Computed values

- KBiZr2Se6 (space group P4/mmm): PBE V/N 29.0 A^3/atom
- NiAg2Cu4 (space group I4mm), -4.5% biaxial strain parallel to (001): vdW-DF-C09 V/N 12.6 A^3/atom
- ordered SnSe0.25Te1.75 (space group P3m1): rev-vdW-DF2 V/N 30.9 A^3/atom
- CuCrAsI (space group R3m), +2% biaxial strain parallel to (0001): CHGNet 0.3.0 (machine-learned potential) V/N 25.0 A^3/atom
- ordered Ta0.25Nb0.75As0.5P0.5 (space group Pmm2): PBEsol V/N 16.3 A^3/atom
- ordered PbZr0.5Ti0.5O3 (space group Amm2), 5 GPa: SevenNet-0 (machine-learned potential) V/N 13.6 A^3/atom
- B4PSb3 (space group Cm): PBEsol V/N 16.2 A^3/atom
- ordered W0.5Mo0.5S0.25Se1.75 (space group Cm), +1.5% biaxial strain parallel to (100): CHGNet 0.3.0+D3(BJ) (machine-learned potential) V/N 19.9 A^3/atom
- Na2PdC2 (space group P-3m1), +2.4% biaxial strain parallel to (0001): PBEsol V/N 18.8 A^3/atom
- CsS2 (space group I4/mmm): r²SCAN V/N 35.6 A^3/atom
- CuSn4AuBi4 (space group C2), +1.6% biaxial strain parallel to (001): SevenNet-0 (machine-learned potential) V/N 28.4 A^3/atom
- CuO (space group P63mc), 2.5 GPa: PBEsol V/N 10.8 A^3/atom; vs lab value: CuO (C2/c) at ambient pressure: volume 10.11 Å³/atom (diffraction)
- ordered Cd0.5Mg0.5Te (space group P3m1), 1.5 GPa: revPBE+U V/N 34.9 A^3/atom
- InAlPAs (space group Pmm2), at 1 GPa: PBEsol V/N 23.7 A^3/atom
- ordered In0.5Ga0.25Al0.25P (space group P1), Cm-type order, 46% pairs of dissimilar atoms: GFN1-xTB (tight binding) V/N 23.9 A^3/atom
- ordered Mg0.5Zn0.5Se (space group P3m1), -1.6% biaxial strain parallel to (0001): PBEsol V/N 23.8 A^3/atom